First-principles data

When tetragonal Ti₂PtIn (P4/mmm) is calculated with SevenNet-l3i5 (machine-learned potential), the atomic volume is 17 A^3/atom. We ran DFT (r2SCAN) on ZrSiC2 (P63mc) and found that its atomic volume is 13 A^3/atom. When orthorhombic Ca₂AgPtIn₄ (Amm2) is calculated with SG4, the atomic volume is 23 A^3/atom. We ran SCAN+rVV10 on hexagonal HgO (P6₃mc) (remark: doubtful: this method may have relaxed the cell to another structure than the given one) and found that its atomic volume is 17 A^3/atom. When HgO (Imm2) is measured, the volume is 16.13 Å³/atom (diffraction). We ran HISS on monoclinic Hg₄O₂TeS (Cm) and found that its atomic volume is 22 A^3/atom. When hexagonal PtCu₅ (P6̄2m) is calculated with DFT (PBEsol), the atomic volume is 12 A^3/atom. We ran PET-OMat-S (machine-learned potential) on monoclinic SrZnSO₅ (C2/c) and found that its atomic volume is 12 A^3/atom. When orthorhombic SiO₂ (Pna2₁) is calculated with PBEsol+D3, the atomic volume is 13 A^3/atom. When SiO2 (P3221) is measured, the volume is 12.55 Å³/atom (diffraction). When orthorhombic Sc₃Ni₆ZnIn₂ (Immm) is calculated with SevenNet-0 (machine-learned potential), the atomic volume is 15 A^3/atom. When monoclinic ScBiO₃ (Cc) is calculated with DFT (PBEsol), the atomic volume is 13 A^3/atom. Measurements on ScBiO3 (C2) find a volume of 13.73 Å³/atom (diffraction). When monoclinic CdHg₄Se₄Te (Cm) is calculated with DFT (PBEsol), the atomic volume is 30 A^3/atom. When rhombohedral Sn₂Se₃ (R3̄m) is calculated with r²SCAN+rVV10, the atomic volume is 26 A^3/atom. We ran DFT (r2SCAN) on 10H-SiC (P3m1) (-0.5% uniaxial strain along [0001]) and found that its atomic volume is 10 A^3/atom. Experimentally, unstrained SiC (P3m1) has a volume of 10.34 Å³/atom (diffraction). We ran GFN1-xTB (tight binding) on orthorhombic Ga₄N₃As (Pmm2) and found that its atomic volume is 15 A^3/atom. We ran DFT (PBEsol) on CrB-type NbB (Cmcm) and found that its atomic volume is 11 A^3/atom. Measurements on NbB (Cmcm) find a volume of 11.39 Å³/atom (diffraction). We ran optB88-vdW on Y2NiZn (Fm-3m) and found that its atomic volume is 20 A^3/atom. We ran WC on chalcopyrite CuInS₂ (I4̄2d) and found that its atomic volume is 21 A^3/atom. Experiment gives it a volume of 21.20 Å³/atom (diffraction). We ran GFN1-xTB (tight binding) on monoclinic SnGeSi (C2/m) (-2.4% biaxial strain in the (100) plane) and found that its atomic volume is 25 A^3/atom. When tetragonal SrMgAu₅ (I4̄m2) is calculated with DFT (r2SCAN), the atomic volume is 20 A^3/atom. We ran DFT (PBEsol) on hexagonal Ta₂VN₃ (P6̄2c) and found that its atomic volume is 11 A^3/atom. When orthorhombic Si₂GeSn (Fmm2) (+1% uniaxial strain along [001]) is calculated with DFT (PBEsol), the atomic volume is 25 A^3/atom. When rhombohedral ZrO₂ (R3̄m) is calculated with rVV10, the atomic volume is 14 A^3/atom. In experiments on ZrO2 (P21/c), the volume is 11.70 Å³/atom (diffraction). When rhombohedral ZnIn₂GeO₆ (R3̄) is calculated with DFT (PBEsol), the atomic volume is 11 A^3/atom. When tetragonal Ta₂Si (I4/mcm) (+2.4% biaxial strain in the (110) plane) is calculated with PET-OMAD-S (machine-learned potential), the atomic volume is 16 A^3/atom. When monoclinic Al₂TeSSe (Cc) is calculated with SevenNet-l3i5 (machine-learned potential), the atomic volume is 30 A^3/atom. When rhombohedral ZnBi₂TiO₆ (R3) is calculated with DFT (PBEsol), the atomic volume is 13 A^3/atom. When orthorhombic YRhC₂ (Amm2) (+2% uniaxial strain along [010]) is calculated with OFR2, the atomic volume is 13 A^3/atom. When tetragonal Al₃PAs₂ (I4̄m2) (+0.8% biaxial strain in the (110) plane) is calculated with GFN1-xTB (tight binding), the atomic volume is 22 A^3/atom. We ran DFT (PBEsol) on tetragonal CaMgSi (P4/nmm) and found that its atomic volume is 23 A^3/atom. As measured, CaMgSi (Pnma) has a volume of 22.68 Å³/atom (100 K, diffraction). We ran PET-OMAD-S (machine-learned potential) on trigonal Y₃GeTe₂ (P3̄m1) and found that its atomic volume is 27 A^3/atom. We ran DFT (PBEsol) on InGeTe2 (R-3m) (-1% uniaxial strain along [1-100]) and found that its atomic volume is 27 A^3/atom. We ran hybrid DFT (HSE06) on ω-Nb (P6/mmm) (+1.5% uniaxial strain along [1-100]) and found that its atomic volume is 18 A^3/atom. In the lab, unstrained Nb (Im-3m) shows a volume of 17.98 Å³/atom (diffraction).